Calculated properties

With r²SCAN, we obtain for Mg2AgAlTe4 in I-42m a cell parameter a of 6.432 Å and a unit cell dimension c of 12.48 Å.
With r²SCAN, we obtain for Bi substituting for Te in RuSeTe in P21/c (1 in 8) a cell parameter a of 6.458 Å, a lattice constant b of 6.247 Å, a unit cell dimension c of 6.467 Å, an average distance from the dopant site to its 4 nearest neighbors of 2.708 Å and a relative change in mean atomic volume of 0.622 %.
With r2SCAN+D3(BJ), we obtain for CdI2-type silicon disulfide a cell parameter a of 3.275 Å and a unit cell dimension c of 5.848 Å.
Calculations on rhombohedral MnNa2TeO6 in R3, no. 146 with r²SCAN yield a cell parameter a of 5.109 Å and a unit cell dimension c of 15.85 Å.
Calculations on an Al-on-In substitution (Al_In) in beta-indium monoselenide in P63/mmc, no. 194 (1/16 substitution) with r2SCAN+D3(BJ) yield a cell parameter a of 4.002 Å, a unit cell dimension c of 17.02 Å, an average distance from the dopant site to its 4 nearest neighbors of 2.508 Å and a relative change in mean atomic volume of -1.063 %.
Calculations on an As-on-Si substitution (As_Si) in SrSi2-type barium disilicide (1/16 substitution) with r²SCAN yield a cell parameter a of 6.765 Å, an average distance from the dopant site to its 3 nearest neighbors of 2.601 Å and a relative change in mean atomic volume of 1.116 %.
Calculations on Nb substituting for Ta in TaB in Cmcm (1 in 14) with r²SCAN yield a cell parameter a of 3.280 Å, a lattice constant b of 8.694 Å, a unit cell dimension c of 3.154 Å, an average distance from the dopant site to its 7 nearest neighbors of 2.431 Å and a relative change in mean atomic volume of 0.115 %.
With r²SCAN, we obtain for BaPdSb2 in P21/m a cell parameter a of 4.947 Å, a lattice constant b of 4.940 Å and a unit cell dimension c of 9.644 Å.
With r²SCAN, we obtain for a Zn-on-Hg substitution (Zn_Hg) in monoclinic Hg2As3Br in C2/c, no. 15 (1/12 substitution) a cell parameter a of 8.151 Å, a lattice constant b of 9.365 Å, a unit cell dimension c of 8.218 Å, an average distance from the dopant site to its 2 nearest neighbors of 2.494 Å and a relative change in mean atomic volume of -1.054 %.
With r²SCAN, we obtain for a Pd-on-Au substitution (Pd_Au) in rhombohedral Al3AuSc2 in R-3m, no. 166 (1/8 substitution) a cell parameter a of 5.367 Å, a unit cell dimension c of 12.86 Å, an average distance from the dopant site to its 6 nearest neighbors of 2.606 Å and a relative change in mean atomic volume of -0.285 %.
With r²SCAN, we obtain for a Cl-on-O substitution (Cl_O) (site 1 of 3) in orthorhombic La438 in Fmmm, no. 69 (1/16 substitution) a cell parameter a of 5.691 Å, a lattice constant b of 5.690 Å, a unit cell dimension c of 26.35 Å, an average distance from the dopant site to its 2 nearest neighbors of 2.140 Å and a relative change in mean atomic volume of 4.928 %.
Calculations on Mo substituting for Al in Fe3Al in Fm-3m (1 in 8) with r²SCAN (remark: doubtful) yield a cell parameter a of 5.790 Å, an average distance from the dopant site to its 8 nearest neighbors of 2.493 Å and a relative change in mean atomic volume of 0.627 %.
Calculations on monoclinic PbCdK2O4 in P2/m, no. 10 with r²SCAN yield a cell parameter a of 5.891 Å, a lattice constant b of 3.425 Å and a unit cell dimension c of 6.406 Å.
With r²SCAN, we obtain for a Nb-on-W substitution (Nb_W) (next to 3 Ge and 7 Si) in orthorhombic W3GeSi5 in Fmm2, no. 42 (dopant: Nb, 16.7%) a cell parameter a of 4.578 Å, a lattice constant b of 13.75 Å, a unit cell dimension c of 7.926 Å, an average distance from the dopant site to its 10 nearest neighbors of 2.651 Å and a relative change in mean atomic volume of 1.249 %.
Calculations on a Mn-on-Lu substitution (Mn_Lu) in M-type lutetium tantalate in C2/c, no. 15 (1/4 substitution) with HSE06 yield a cell parameter a of 6.790 Å, a lattice constant b of 10.91 Å, a unit cell dimension c of 4.976 Å, an average distance from the dopant site to its 8 nearest neighbors of 2.366 Å and a relative change in mean atomic volume of -1.295 %.
Calculations on a Ni-on-In substitution (Ni_In) in NaCl-type indium phosphide (1/16 substitution) with r²SCAN yield a cell parameter a of 5.464 Å, an average distance from the dopant site to its 6 nearest neighbors of 2.382 Å and a relative change in mean atomic volume of -1.538 %.
Calculations on monoclinic AlIn5P4Sb2 in Cm, no. 8 with r²SCAN yield a cell parameter a of 22.26 Å, a lattice constant b of 4.285 Å, a unit cell dimension c of 7.404 Å, a mass density of 4.828 g cm⁻³, a mean nearest-neighbour distance of 2.546 Å and an angle between the a and c axes of the conventional cell of 109.3 °.
Calculations on a Be-on-Ga substitution (Be_Ga) in β-gallium selenide in P63/mmc, no. 194 (1/16 substitution) with r2SCAN+D3(BJ) yield a cell parameter a of 3.753 Å, a unit cell dimension c of 15.72 Å, an average distance from the dopant site to its 4 nearest neighbors of 2.269 Å and a relative change in mean atomic volume of -2.080 %.
With r²SCAN, we obtain for Ag2In2Se3Te in C2 a cell parameter a of 13.55 Å, a lattice constant b of 6.212 Å and a unit cell dimension c of 6.280 Å.
With r²SCAN, we obtain for tetragonal Pd5Se8 in I-4m2, no. 119 a cell parameter a of 7.418 Å and a unit cell dimension c of 10.49 Å.
Calculations on a Ni-on-Pt substitution (Ni_Pt) in tetragonal ZnAgAuPt in P4mm, no. 99 (1/8 substitution) with r²SCAN yield a cell parameter a of 2.879 Å, a unit cell dimension c of 7.565 Å, an average distance from the dopant site to its 12 nearest neighbors of 2.735 Å and a relative change in mean atomic volume of -0.839 %.
With r2SCAN+D3(BJ), we obtain for a Zr-on-Sn substitution (Zr_Sn) in CdI2-type tin diselenide (1/9 substitution) a cell parameter a of 3.824 Å, a unit cell dimension c of 6.258 Å, an average distance from the dopant site to its 6 nearest neighbors of 2.716 Å and a relative change in mean atomic volume of 0.419 %.
Calculations on monoclinic BiRh6Mg5 in C2/m, no. 12 with r²SCAN yield a cell parameter a of 4.433 Å, a lattice constant b of 13.26 Å and a unit cell dimension c of 6.254 Å.
With r²SCAN, we obtain for triclinic HgGa7P4As4 in P1, no. 1 (long dopant–dopant distance) a cell parameter a of 9.634 Å, a lattice constant b of 9.637 Å, a unit cell dimension c of 9.634 Å and a minimum Hg–Hg separation of 5.722 Å.
With PBEsol, we obtain for Fe substituting for Rh in L12 TaRh3 in Pm-3m (1 in 24) a cell parameter a of 3.841 Å, an average distance from the dopant site to its 12 nearest neighbors of 2.695 Å and a relative change in mean atomic volume of -0.415 %.
With PBEsol, we obtain for a Ru-on-Fe substitution (Ru_Fe) in tetragonal Al2Ir2Fe2MnTi in P-4m2, no. 115 (1/8 substitution) a cell parameter a of 4.163 Å, a unit cell dimension c of 5.879 Å, an average distance from the dopant site to its 14 nearest neighbors of 2.738 Å and a relative change in mean atomic volume of 0.845 %.
With r²SCAN, we obtain for rhombohedral Cu2Pt3 in R-3m, no. 166 a cell parameter a of 2.723 Å, a unit cell dimension c of 32.64 Å, a mass density of 16.94 g cm⁻³, a mean nearest-neighbour distance of 2.630 Å and a shortest interatomic distance d_min of 2.627 Å.
Calculations on triclinic ordered GaP0.5As0.5 in P-1, no. 2 with PBEsol yield a cell parameter a of 3.622 Å, a lattice constant b of 6.315 Å, a unit cell dimension c of 7.191 Å, a mass density of 5.745 g cm⁻³, a mean nearest-neighbour distance of 2.564 Å and an average distance between Ga and its 6 nearest neighbours of 2.610 Å.
Calculations on Au substituting for Mg in CaMgAg5 in I-4m2 (1 in 4) with r²SCAN yield a cell parameter a of 7.139 Å, a unit cell dimension c of 5.419 Å, an average distance from the dopant site to its 10 nearest neighbors of 2.888 Å and a relative change in mean atomic volume of -0.276 %.
With r²SCAN, we obtain for tetragonal Ga2Mn in P4/mmm, no. 123 a cell parameter a of 4.318 Å and a unit cell dimension c of 2.622 Å.
In experiments on LiScF4 (I41/a), a = 4.981, c = 10.075 Å (powder X-ray diffraction). With HSE06, we obtain for tetragonal lithium scandium tetrafluoride in I41/a, no. 88 a cell parameter a of 4.986 Å, a unit cell dimension c of 10.09 Å, a mass density of 3.386 g cm⁻³, a mean nearest-neighbour distance of 1.907 Å and a shortest interatomic distance d_min of 1.872 Å.
With r²SCAN, we obtain for an In-on-Al substitution (In_Al) (next to 1 N) in rhombohedral Al6C3N2 in R-3m, no. 166 (dopant: In, 16.7%) a cell parameter a of 3.305 Å, a unit cell dimension c of 41.63 Å, a mean shortest interatomic distance from the doping site of 2.105 Å and a relative change in mean atomic volume of 6.538 %.